## SrAg2Al10 (space group Fmmm)
r²SCAN results
interband ε_2 at 3 eV: 13
interband ε_2 at 5 eV: 2.6

## Cu2Ge3O8 (space group C2/m)
HSE results
magnitude of the largest Cu magnetic moment within atomic spheres: 0.78 Bohr magnetons
magnitude of the largest O magnetic moment within atomic spheres: 0.10 Bohr magnetons

## Br4 I2 Tl2 V1 (space group Immm, no. 71)
r2SCAN+U+rVV10 results
E_form: -0.77 eV/atom

## yttrium beryllium arsenide YBe3As3 (space group R-3, no. 148)
r²SCAN results
⟨q_Bader⟩(Y): 1.82 e
⟨q_Bader⟩(Be): 1.57 e
⟨q_Bader⟩(As): -2.18 e

## intermetallic BaCu3 (space group Pmmn, no. 59)
r²SCAN results
interband ε_2 at 0.5 eV: 69
interband ε_2 at 0.75 eV: 48
interband ε_2 at 1 eV: 28
interband ε_2 at 1.25 eV: 22
interband ε_2 at 1.5 eV: 17
interband ε_2 at 2 eV: 10

## LiBaPaTe3 (space group P21/m)
r2SCAN+rVV10 results
DOS at E_F with SOC: 0.11 per eV per atom

## Cu1 Ga1 Se1 Te1 (space group Cc, no. 9)
HSE results
theoretical direct gap E_g^dir: 1.36 eV
theoretical fundamental gap including spin–orbit effects: 1.22 eV
theoretical spin-orbit-corrected direct band-gap energy: 1.22 eV
lab value: Cu1 Ga1 Se1 Te1 (I-42d): band gap = 1.4 eV (film, optical transmittance and reflectance)

## intermetallic YMg5Au2 (space group Immm, no. 71)
r²SCAN results
Mg–Au nearest-neighbor distance: 2.74 Å
Y–Au nearest-neighbor distance: 3.07 Å

## HfVNi2Cu2Al2 (space group P-4m2)
r²SCAN results
maximum local spin magnetic moment μ_spin within a sphere: 0.48 Bohr magnetons

## ZnMn3Cr8S16 (space group R3m)
r2SCAN shifted to the HSE06 gap results
RI (long-wavelength limit): 2.78
clamped-ion dielectric permittivity ε(∞): 7.71
n at 589 nm: 3.12
long-wavelength refractive-index anisotropy: 0.000
optical birefringence at 589 nm: 0.002
optical absorption edge at 1 μm⁻¹ (direct transitions only): 2.39 eV

## intermetallic Zr4AuZn3 (space group Pmm2, no. 25)
r²SCAN results
G: 45.1 GPa
tensile modulus: 120 GPa
ν: 0.33
volumetric mass density: 8.20 g/cm³
bulk modulus (K): 117 GPa
universal anisotropy factor A_U: 0.93

## intermetallic Th5Sn3 (space group P6_3/mcm, no. 193)
r²SCAN results
Th–Sn nearest-neighbor distance: 3.21 Å
smallest thorium–thorium separation d_min: 3.24 Å